{"compound": "PbGaPuO5", "space_group": "C2/c", "method": "r2SCAN+U", "atomic volume [Å³/atom]": 15.3}
{"compound": "CsRb2YBr6", "space_group": "P21/c", "method": "r2SCAN+rVV10", "atomic volume [Å³/atom]": 39.2}
{"compound": "Ba3EuNb2O9", "space_group": "P-3m1", "method": "DFT-r2SCAN", "atomic volume [Å³/atom]": 15.3}
{"compound": "ScAgZnSn", "space_group": "Pmmm", "method": "DFT-r2SCAN", "atomic volume [Å³/atom]": 19.2}
{"compound": "LiV3O(PO4)3", "space_group": "P21/m", "method": "r2SCAN+U", "atomic volume [Å³/atom]": 11.9}
{"compound": "Fr2PaI6", "space_group": "Fm-3m", "method": "r2SCAN+rVV10", "atomic volume [Å³/atom]": 47.1}
{"compound": "cesium perbromate", "space_group": "I41/amd", "method": "DFT-r2SCAN", "atomic volume [Å³/atom]": 20.2, "observed": "volume 20.42 Å³/atom (diffraction)"}
{"compound": "SrAg3Ge", "space_group": "P4/nmm", "method": "DFT-r2SCAN", "atomic volume [Å³/atom]": 22.3}